| formula | symmetry | system | functional | result | expt. |
|---|---|---|---|---|---|
| ordered Ge1.5Si1.5N4 | Imm2, #44 | uniaxial strain ε = -4.5% along [100] | DFT (PBE) | lattice parameter a 5.428 angstrom; unit-cell edge length b 5.693 angstrom; c lattice constant 8.201 angstrom; density ρ 5.428 g/cc; mean nearest-neighbor separation 1.847 angstrom; shortest Ge nearest-neighbour distance 1.840 angstrom | - |
| Mg6ZnO7 | C2/m, #12 | -1% (100) biaxial strain | DFT (PBEsol) | lattice parameter a 9.935 angstrom; unit-cell edge length b 2.955 angstrom; c lattice constant 8.858 angstrom; density ρ 4.147 g/cc; mean nearest-neighbor separation 2.085 angstrom; shortest Zn nearest-neighbour distance 2.111 angstrom | - |
| BiTaS2Se2 | P3m1, #156 | - | PBE+D3(BJ) | lattice parameter a 3.488 angstrom; c lattice constant 12.74 angstrom; density ρ 7.572 g/cc; mean nearest-neighbor separation 2.661 angstrom; shortest Se nearest-neighbour distance 2.630 angstrom; maximum first-shell bond length around selenium 2.976 angstrom | - |
| ScInSi2O7 | C2, #5 | +2% (001) biaxial strain | DFT (PBEsol) | lattice parameter a 6.702 angstrom; unit-cell edge length b 8.754 angstrom; c lattice constant 4.628 angstrom; density ρ 4.123 g/cc; mean nearest-neighbor separation 1.727 angstrom; shortest Sc nearest-neighbour distance 2.099 angstrom | - |
| ordered Hf0.25Zr0.75O2 | I-42m, #121 | uniaxial strain ε = +1% along [001] | DFT (PBE) | lattice parameter a 5.106 angstrom; c lattice constant 10.64 angstrom; density ρ 6.944 g/cc; mean nearest-neighbor separation 2.068 angstrom; shortest Hf nearest-neighbour distance 2.058 angstrom; maximum first-shell bond length around hafnium 2.058 angstrom | - |
| Cu4O3 | I41/amd, #141 | -4.5% (001) biaxial strain | DFT (PBE) | lattice parameter a 5.675 angstrom; c lattice constant 10.32 angstrom; density ρ 6.040 g/cc; mean nearest-neighbor separation 1.879 angstrom; shortest Cu nearest-neighbour distance 1.850 angstrom; maximum first-shell bond length around copper 1.988 angstrom | unstrained Cu4O3 (paramelaconite, I41/amd): a = 5.837, c = 9.932 Å; unstrained Cu4O3 (paramelaconite, tetragonal, I41/amd): density 6.04 g/cm³ |
| Fe3NiP4 | Pm, #6 | uniaxial strain ε = +1.5% along [100] | DFT (PBEsol) | lattice parameter a 5.062 angstrom; unit-cell edge length b 3.196 angstrom; c lattice constant 5.558 angstrom; density ρ 6.466 g/cc; mean nearest-neighbor separation 2.205 angstrom; shortest Ni nearest-neighbour distance 2.221 angstrom | - |
| AlB6N6P | Fmm2, #42 | - | PBE+D3(BJ) | lattice parameter a 2.650 angstrom; unit-cell edge length b 6.760 angstrom; c lattice constant 33.20 angstrom; density ρ 2.310 g/cc; mean nearest-neighbor separation 1.490 angstrom | - |
| CsNiGeO4 | P63 | - | PBE+U | lattice parameter a 5.562 angstrom; c lattice constant 9.441 angstrom | - |
| Hf4NiSi | P4/mcc | - | DFT (PBE) | lattice parameter a 6.525 angstrom; c lattice constant 5.175 angstrom | - |
| CdZnSeTe | P3m1, #156 | - | DFT (PBE) | lattice parameter a 4.341 angstrom; c lattice constant 7.230 angstrom; density ρ 5.410 g/cc; mean nearest-neighbor separation 2.633 angstrom | - |
| Ni4AgCuSn2 | R-3m, #166 | - | DFT (PBE) | lattice parameter a 4.302 angstrom; c lattice constant 21.22 angstrom; density ρ 9.429 g/cc; mean nearest-neighbor separation 2.573 angstrom; shortest Cu nearest-neighbour distance 2.530 angstrom; maximum first-shell bond length around copper 2.614 angstrom | - |
| TiVSi4 | P2/c, #13 | uniaxial strain ε = -1% along [100] | r2SCAN meta-GGA | lattice parameter a 5.784 angstrom; unit-cell edge length b 4.669 angstrom; c lattice constant 5.849 angstrom; density ρ 4.444 g/cc; mean nearest-neighbor separation 2.472 angstrom; shortest Ti nearest-neighbour distance 2.524 angstrom | - |
| NbSnS2Se2 | Cm | - | r²SCAN+D3(BJ) | lattice parameter a 13.51 angstrom; unit-cell edge length b 3.612 angstrom; c lattice constant 6.573 angstrom; density ρ 5.135 g/cc; mean nearest-neighbor separation 2.526 angstrom; angle β between the conventional lattice vectors a and c 119.0 ° | - |
| PtPdSe2S2 | P-1, #2 | uniaxial strain ε = -1% along [001] | rev-vdW-DF2 | lattice parameter a 5.605 angstrom; unit-cell edge length b 5.717 angstrom; c lattice constant 7.843 angstrom; density ρ 6.928 g/cc; mean nearest-neighbor separation 2.310 angstrom; shortest S nearest-neighbour distance 2.130 angstrom | - |
| Ru2Ir2Co | R3m, #160 | uniaxial strain ε = +1.5% along [0001] | DFT (PBEsol) | lattice parameter a 2.655 angstrom; c lattice constant 32.61 angstrom; density ρ 16.15 g/cc; mean nearest-neighbor separation 2.612 angstrom; shortest Co nearest-neighbour distance 2.563 angstrom; maximum first-shell bond length around cobalt 2.655 angstrom | - |
| ordered Ga0.5Al0.5P | R3m, #160 | - | DFT (PBE) | lattice parameter a 3.893 angstrom; c lattice constant 19.07 angstrom; density ρ 3.157 g/cc; mean nearest-neighbor separation 2.382 angstrom; shortest Al nearest-neighbour distance 2.381 angstrom; maximum first-shell bond length around aluminum 2.382 angstrom | - |
| Si3GeSn2 | Imm2, #44 | uniaxial strain ε = -1.6% along [001] | r2SCAN meta-GGA | lattice parameter a 4.116 angstrom; unit-cell edge length b 4.149 angstrom; c lattice constant 17.41 angstrom; density ρ 4.403 g/cc; mean nearest-neighbor separation 2.476 angstrom; shortest Ge nearest-neighbour distance 2.440 angstrom | - |
| La2Co3 | Cmce, #64 | uniaxial strain ε = +1.6% along [001] | DFT (PBEsol) | lattice parameter a 4.683 angstrom; unit-cell edge length b 10.04 angstrom; c lattice constant 7.706 angstrom; density ρ 8.333 g/cc; mean nearest-neighbor separation 2.570 angstrom; shortest Co nearest-neighbour distance 2.341 angstrom | La2Co3 (Cmce): a = 4.853, b = 10.35, c = 7.801 Å (diffraction, on the paper's own axes) |
| PdNi3Ge2Si2 | Pm, #6 | +1% (001) biaxial strain | DFT (PBE) | lattice parameter a 5.448 angstrom; unit-cell edge length b 3.480 angstrom; c lattice constant 5.843 angstrom; density ρ 7.255 g/cc; mean nearest-neighbor separation 2.353 angstrom; shortest Ge nearest-neighbour distance 2.329 angstrom | - |
| CdZn4SSe4 | R3m, #160 | uniaxial strain ε = -1.5% along [0001] | DFT (PBE) | lattice parameter a 4.087 angstrom; c lattice constant 49.52 angstrom; density ρ 5.020 g/cc; mean nearest-neighbor separation 2.453 angstrom; shortest S nearest-neighbour distance 2.343 angstrom; maximum first-shell bond length around sulfur 2.448 angstrom | - |
| ZrSnSe4 | - | two-dimensional crystal, uniaxial strain of -1.2% in the sheet plane, transverse to the shortest primitive vector | DFT (PBE) | lattice parameter a 3.812 angstrom; unit-cell edge length b 6.694 angstrom; mean nearest-neighbor separation 2.716 angstrom; distance between the outermost atomic planes 3.211 angstrom; shortest Sn nearest-neighbour distance 2.727 angstrom; maximum first-shell bond length around tin 2.800 angstrom | - |
| InGa3Al2N6 | Cm | - | r2SCAN meta-GGA | lattice parameter a 11.85 angstrom; unit-cell edge length b 3.208 angstrom; c lattice constant 7.644 angstrom; density ρ 5.468 g/cc; mean nearest-neighbor separation 1.932 angstrom; angle β between the conventional lattice vectors a and c 105.0 ° | - |
| SiBr4 | P21/c | +0.5% biaxial strain in the (100) plane | r²SCAN+D3(BJ) | lattice parameter a 10.04 angstrom; unit-cell edge length b 6.710 angstrom; c lattice constant 10.22 angstrom; density ρ 3.432 g/cc; mean nearest-neighbor separation 2.194 angstrom; shortest Si nearest-neighbour distance 2.193 angstrom | SiBr4 (P21/c): a = 10.132, b = 6.7, c = 10.239 Å (147 K, synchrotron X-ray powder diffraction, on the paper's own axes); unstrained SiBr4 (phase not stated): density 3.292 g/cm³ (202 K) |